DFT results

double perovskite Sm2NiMnO6 by r²SCAN (remark: 4f moments left out) → maximum local magnetic moment 2.62 μB, net magnetization 0.52 T, lowest energy among non-FM spin configurations, referenced to FM 5 meV per magnetic atom; vs experiment: saturation moment per atom = 0.51 μB (polycrystal, observed saturation magnetization at 2 K)
CrTiTaO6 in P42nm by r2SCAN+U → mass per unit volume 6.48 g/cm3, energy above the convex hull of competing phases -1 meV per atom